First-principles data

| formula | symmetry | system | functional | remark | result | experiment |
|---|---|---|---|---|---|---|
| AgCuCdSnSeS3 | P1, triclinic | (010) in-plane biaxial strain of +3%, no out-of-plane cell relaxation | PET-MAD-S 1.6 (machine-learned potential) | - | strain energy per atom 15.74 meV atom⁻¹; average in-plane stress (σxx + σyy)/2 (tensile > 0) 3.373 GPa | - |
| InScGaAl2N5 | Cm, monoclinic | - | PET-OMAD-S (machine-learned potential) | - | cell volume per atom 12 A^3/atom | - |
| Ti2MoAu | Fm-3m | - | MS2 | - | cell volume per atom 16 A^3/atom | - |
| Sc2TaTi3Fe6 | I4mm, tetragonal | - | r2SCAN+rVV10 | - | density of electronic states g(E) within roughly 0.4 eV on either side of the Fermi level 0.293 states/eV per atom; ΔH_mix relative to ScTi2Fe3 (P4/mmm) and ScTa2Fe3 (P4/mmm) -25.88 meV atom⁻¹ | - |
| Zn4SeS2Te | Cm, monoclinic | +2.4% uniaxial strain parallel to [100] | HSE | without LO-TO splitting | ω_max(Γ) 286 cm-1 | - |
| hafnium indium carbide MAX phase | - | - | MS0 | - | density of electronic states g(E) within roughly 0.2 eV on either side of the Fermi level 0.230 states/eV per atom | - |
| In4GeS3 | I4/mmm, tetragonal | - | DFT-LDA | doubtful: it includes the strain energy of another functional's geometry | formation energy -0.5 eV per atom | - |
| Mg3ZnCd | Cm, monoclinic | - | r²SCAN | - | cell volume per atom 21 A^3/atom | - |
| Sc5In3N8 | R-3m, rhombohedral | - | r²SCAN | - | harmonic average of the effective mass of holes over crystal directions 0.422 m₀ | - |
| Ag2AuCu5 | Cmmm, orthorhombic | - | GGA-PBEsol | - | cell volume per atom 13 A^3/atom | - |
| BiSb3Se4Te2 | Cm | - | HSE | doubtful: it includes the strain energy of another functional's geometry | formation energy -0.2 eV per atom | - |
| BeHgS2 | Pmn21, orthorhombic | - | HSE | - | theoretical smallest direct gap 2.080 eV; harmonic average of the effective mass of holes over crystal directions 0.905 m₀ | - |
| Y2SiS | I41/amd | - | r²SCAN | - | density of electronic states g(E) within roughly 0.2 eV on either side of the Fermi level 0.167 states/eV per atom | - |
| matlockite (PbFCl) | - | - | r²SCAN | - | formation energy -2.0 eV per atom | formation enthalpy = -534.7 kJ/mol (298 K) |
| B3N2P | Imm2, orthorhombic | (100)-plane biaxial strain: +1.2% | GFN1-xTB (tight binding) | - | strain energy per atom 4.836 meV atom⁻¹; average in-plane stress (σxx + σyy)/2 (tensile > 0) 8.141 GPa | - |
| Pb2CuO2F2 | I4/mmm, tetragonal | lattice fixed to that of Ba2CuO2F2 | GGA-PBEsol | without LO-TO splitting | ω_max(Γ) 554 cm-1 | - |
| KAsF4 | C2, monoclinic | - | GGA-PBEsol | without LO-TO splitting | ω_max(Γ) 588 cm-1 | - |
| h-BN | P63/mmc | +1% uniaxial strain along [11-20] | r2SCAN+rVV10 | without LO-TO splitting | ω_max(Γ) 1349 cm-1 | unstrained BN (hexagonal, AA' stacking, P63/mmc): highest zone-centre phonon = 1366 cm⁻¹ (Raman spectroscopy) |
| La2CF2 | P-3m1, trigonal | - | rVV10 | - | conduction-band effective mass 0.70 m₀ | - |
| MnHgCl2 | C2/m, monoclinic | (010)-plane biaxial strain: +0.8% | GGA-PBEsol | doubtful | c lattice constant 9.604 Å | - |
| TaRhNiCu | I-4m2 | - | HSE12s | - | density of electronic states g(E) within roughly 0.2 eV on either side of the Fermi level 0.385 states/eV per atom; mean Fermi velocity ⟨vF⟩ 5.770 10⁵ m/s | - |
| BeAg2SnSe4 | I-4 | - | r²SCAN | - | cell volume per atom 25 A^3/atom | - |
| Sn2SiS2Se4 | P3m1 | at 3 GPa | PET-OMat-S+D3(BJ) (machine-learned potential) | - | lowest optical phonon frequency at Γ (imaginary shown as negative) 29.77 cm-1 | - |
| Mg2Zn3Al | R-3m | +1.6% biaxial strain in the (0001) plane | PET-OMAD-S (machine-learned potential) | - | cell volume per atom 17 A^3/atom | - |
| Ag3Sb | Pmmn, orthorhombic | - | PET-OMat-S (machine-learned potential) | - | cell volume per atom 20 A^3/atom | volume = 19.03 Å³/atom (diffraction) |
| Li10N3Br | P-6m2 | +1% biaxial strain in the (0001) plane | r²SCAN | - | theoretical smallest direct gap 2.196 eV | - |
| IrRu3 | P63/mmc, hexagonal | - | MS-PBEl | - | cell volume per atom 14 A^3/atom | - |
| Zr4AgGa | I422, tetragonal | -1.6% uniaxial strain parallel to [100] | DFT-LDA | - | density of electronic states g(E) within roughly 0.2 eV on either side of the Fermi level 1.176 states/eV per atom | - |
| MgCd7O8 | P3m1 | - | r²SCAN | - | lowest optical phonon frequency at Γ (imaginary shown as negative) 44.48 cm-1; average lattice thermal conductivity at 300 K 7.109 W m⁻¹ K⁻¹; κL perpendicular to c at 300 K 6.337 W m⁻¹ K⁻¹; c-axis lattice thermal conductivity at 300 K 8.652 W m⁻¹ K⁻¹; orientation-averaged phonon thermal conductivity at 300 K for isotopically pure material 7.282 W m⁻¹ K⁻¹ | - |
| Hg2Cd2Se3Te | Pm, monoclinic | (100)-plane biaxial strain: +0.75% | GGA-PBEsol | without LO-TO splitting | ω_max(Γ) 184 cm-1 | - |
| BaSr3Co2Pd2N2 | Fmmm, orthorhombic | - | DFT-LDA | doubtful: it includes the strain energy of another functional's geometry | formation energy -0.6 eV per atom | - |
| Pb4CGe3 | P-4m2, tetragonal | (001)-plane biaxial strain: -3% | GGA-PBEsol | - | cell volume per atom 27 A^3/atom | - |